Computed values

- YScO3 in Imma: MACE-MPA-0 (machine-learned potential) energy difference ΔE with respect to the R-3c phase -34.28 meV/atom
- B2 WMo: MACE-MPA-0 (machine-learned potential) formation energy per atom 0.00 eV atom⁻¹
- K2CrF4 in Fmmm: GGA-PBEsol (remark: not the ground state; doubtful: the gap is so narrow that the bands may be crossed or inverted) calculated electronic band gap 0.07 eV
- marcasite-type RuSb2 in Pnnm, -0.75% biaxial strain in the (100) plane: GGA-PBE total energy per atom referenced to zero strain 1.557 meV/atom, average in-plane stress (σ_xx + σ_yy)/2 (tensile > 0) -1.581 GPa
- HfTi2SnO8 in Imm2: MS2 (remark: doubtful: it includes the strain energy of another functional's geometry) formation energy per atom -2.85 eV atom⁻¹
- GeSi3 in P-4m2: HSE calculated lowest direct band-gap energy E_dir 1.283 eV
- Ga5YN6 in Cm: PET-OMat-S (machine-learned potential) (remark: without LO-TO splitting) highest optical phonon frequency at Γ 672 cm-1
- In4PAs2Sb in R3m: PET-MAD-S 1.6 (machine-learned potential) formation energy per atom -0.32 eV atom⁻¹
- Ta3Ti2C5 in C2/m: GGA-PBEsol electronic DOS in a window of about ±0.2 eV centered on the Fermi energy 0.299 states/eV per atom
- monoclinic NaOH in P21/m, +2% biaxial strain in the (001) plane, other dimensions held: GGA-PBE m_e* 0.49 m0
- K3Sb in Fm-3m, at 2 GPa: DFT-LDA lowest optical phonon frequency at Γ (imaginary shown as negative) 83.64 cm-1
- ZrTiO4 in P-4m2, at 10 GPa: r²SCAN a 3.455 angstrom, lattice parameter c 5.065 angstrom, density ρ 5.578 g cm⁻³, average nearest-neighbor distance 1.981 angstrom, shortest Zr nearest-neighbour distance 2.010 angstrom, maximum first-shell bond length around zirconium 2.010 angstrom; vs observed: ZrTiO4 (orthorhombic, Pbcn) at ambient pressure: density 5.06 g/cm³
- Ag2Cu3Al5 in C2/m, +6.75% shear strain between [001] and [010]: GGA-PBEsol calculated electronic band gap 0.00 eV
- Sn3S2Se4 in R3, at 0.5 GPa: PBE+D3(BJ) (remark: without LO-TO splitting) highest optical phonon frequency at Γ 295 cm-1
- TaNbVN3 in P-6, -3% biaxial strain in the (0001) plane: GGA-PBEsol (remark: doubtful: the k-mesh, or the interpolation on it, may be too coarse) electronic DOS in a window of about ±0.2 eV centered on the Fermi energy 0.214 states/eV per atom
- Cd2SSe in P-6m2, +2.4% biaxial strain in the (0001) plane: GGA-PBEsol total energy per atom referenced to zero strain 8.380 meV/atom, average in-plane stress (σ_xx + σ_yy)/2 (tensile > 0) 2.586 GPa
- MgCdZn2Te4 in P-4m2: PBE+D3 m_e* 0.11 m0
- beta′-AgZn in Pm-3m: DFT-LDA electronic DOS in a window of about ±0.2 eV centered on the Fermi energy 0.235 states/eV per atom, G_Hill 30.06 GPa, VRH Young's modulus 83.84 GPa, stiffness matrix element C11 141.3 GPa, stiffness matrix element C12 128.4 GPa, stiffness matrix element C44 72.28 GPa; vs observed: C11 101.9 GPa (ultrasonic pulse-echo data of Matsuo 1980), C44 54.8 GPa (ultrasonic pulse-echo data of Matsuo 1980)
- t-ZrO2, -1.2% biaxial strain in the (001) plane: HSE calculated electronic band gap 5.84 eV; vs observed: unstrained ZrO2 (tetragonal, P42/nmc): band gap 5.8 eV
- rhombohedral WS2, +2.4% shear strain between [1-100] and [0001]: GFN1-xTB (tight binding) (remark: without LO-TO splitting) highest optical phonon frequency at Γ 445 cm-1; vs observed: unstrained WS2 (P63/mmc): highest zone-centre phonon 438.3 cm⁻¹ (powder, 300 K, infrared reflectance)
- Cs2ClBr in P4/mmm: HSE06@PBE calculated lowest direct band-gap energy E_dir 5.568 eV
- 4H-SiC in P63mc, -0.5% biaxial strain in the (0001) plane: WC calculated lowest direct band-gap energy E_dir 3.256 eV; vs observed: unstrained SiC (3C, F-43m): smallest direct gap 6.0 eV (298 K)
- SrPCl in I4mm: optB88-vdW calculated electronic band gap 0.00 eV
- EuCdZnP2 in P3m1, +3% biaxial strain in the (11-20) plane, other dimensions held: PW91 net spin moment 1.40 μB/atom
- PbSiCSn in P3m1: r²SCAN+rVV10 electronic DOS in a window of about ±0.4 eV centered on the Fermi energy 0.327 states/eV per atom
- TaTi3Si4 in Pmmm, +1.6% uniaxial strain along [100]: PET-OMAD-S (machine-learned potential) total energy per atom referenced to zero strain 1.153 meV/atom, uniaxial stress (+ tensile, − compressive) 1.712 GPa
- HfWN2 in P-6m2, +1.12% shear strain between [0001] and [11-20]: GGA-PBEsol calculated electronic band gap 0.00 eV
- Al3P2As in P3m1: GFN1-xTB (tight binding) G_Hill 34.44 GPa, VRH Young's modulus 88.65 GPa, stiffness matrix element C11 123.4 GPa, stiffness matrix element C12 46.51 GPa, stiffness matrix element C13 38.41 GPa, stiffness matrix element C33 131.3 GPa
- Mo4S3Te5 in P3m1: rev-vdW-DF2 average volume per atom 22.7 Å^3/atom
- WNi in P4/mmm, -1.6% biaxial strain in the (001) plane: LDA+SOC electronic DOS in a window of about ±0.2 eV centered on the Fermi energy 0.967 states/eV per atom, average v_F 4.059 10⁵ m/s
- BaCaSn2O6 in Imm2: GGA-PBEsol (remark: doubtful) hole effective mass (harmonic mean over directions) 2.165 m0
- Sn2GeSiO8 in P2/m, +3% biaxial strain in the (001) plane: HSE06@PBE calculated lowest direct band-gap energy E_dir 2.919 eV